Simulation summary

Crystal  Symmetry  System  observed  Method  Polycrystalline transverse sound velocity [km/s]  θD from elastic constants [K]
Co3RuAl4  Im-3m, cubic  -  -  PET-OMAD-S (machine-learned potential)  4.216  611.3
lonsdaleite Si  -  +3% (10-10) biaxial strain  unstrained Si (cubic, Fd-3m): transverse speed of sound = 5.3 km/s; unstrained Si (phase not stated): Debye temperature = 645 K (low temperature limit)  DFT-PBEsol  5.091  606.9
TaNbP2  Pc, monoclinic  -  -  PET-OMAD-S (machine-learned potential)  3.354  445.9
Sr3Ga3Si2GeH3  R3, rhombohedral  -  -  DFT-PBEsol  3.111  387.5
ZrSc3Ru4  Im-3m, cubic  -  -  PET-OMAD-S (machine-learned potential)  2.693  356.4
AlBN2  P-4m2  +4.5% biaxial strain in the (001) plane  -  DFT-PBEsol  7.064  1137
Mg3TiB8  P6/mmm, hexagonal  -  -  DFT-PBEsol  6.923  1085
Hf3GeO8  Immm, orthorhombic  -  -  DFT-PBEsol  3.469  509.0
K4Li4TeS3  I4mm, tetragonal  -  -  PET-OMAD-S (machine-learned potential)  2.542  294.5
Be4TeSe3  P-43m, cubic  -  -  DFT-PBEsol  3.288  412.1
L10 PdPt  -  -  -  DFT-PBEsol  2.051  280.9
Ba3ZnCd2  P-3m1  -  -  PET-OMAD-S (machine-learned potential)  1.551  157.4
RbKCl2  P4/mmm  -  K0.5Rb0.5Cl (alloy, rock salt, Fm-3m): transverse speed of sound = 1.851 km/s (300 K, Hill average from single-crystal constants, resonance), Debye temperature = 191 K (300 K, from elastic constants, Hill average from single-crystal constants, resonance)  DFT-PBE  1.903  192.8
Y2TlAg  Fm-3m, cubic  -  -  PET-OMAD-S (machine-learned potential)  1.781  204.2
Ca3Cd2Hg  P-3m1  -  -  PET-OMAD-S (machine-learned potential)  1.886  209.9
CsK2La3S6  C2/m, monoclinic  -  -  PET-OMAD-S (machine-learned potential)  2.216  238.3
MgGeN2  R-3m, rhombohedral  +1.5% (0001) biaxial strain  -  DFT-PBEsol  5.063  779.0
zinc-blende GaSb  -  -1% (110) biaxial strain  unstrained GaSb (F-43m): transverse speed of sound = 2.52 km/s, Debye temperature = 266 K (referred to 0 K)  DFT-PBEsol  2.348  255.5
α-GeTe  R3m  -1.2% biaxial strain in the (0001) plane  unstrained GeTe (R3m): transverse speed of sound = 1.8 km/s (polycrystal, resonant ultrasound spectroscopy), Debye temperature = 166 K (calorimetric, from liquid-helium-range heat capacity)  DFT-PBEsol  2.351  261.3
TaNbRu2Sb2  P-4m2, tetragonal  -  -  DFT-PBEsol  2.659  331.8
ScGaAl2N4  P4mm, tetragonal  uniaxially strained by -1% along [001]  -  DFT-PBEsol  5.915  922.5
rutile GeO2  -  -1.5% (001) biaxial strain  unstrained GeO2 (rutile, P42/mnm): transverse speed of sound = 4.85 km/s (polycrystal); unstrained GeO2 (tetragonal, P42/mnm): Debye temperature = 870 K  DFT-PBEsol  4.664  736.7
NaLiNb2O6  R3  -  -  DFT-PBEsol  2.996  436.5
TaTiAl6  Cmmm, orthorhombic  -  -  PET-OMAD-S (machine-learned potential)  4.112  540.6